DFT results

At the PET-OMat-S (machine-learned potential) level, In2PAs [P-4m2] shows an E_f of -0.23 eV/atom.
At the PBE+D3 level, Li4SrSe2I2 [P4/mmm] shows an E_f of -1.46 eV/atom.
According to PBE, Pt2Cu3 [No. 194] (remark: without LO-TO splitting) has a top zone-centre optical mode of 207 cm^-1.
According to SevenNet-0+D3(BJ) (machine-learned potential), ZrGeO4 [No. 119] (at 6 GPa) has a V/N of 12.4 A^3/atom. In the lab, ZrGeO4 (I41/a) at ambient pressure shows a volume of 10.41 Å³/atom (diffraction).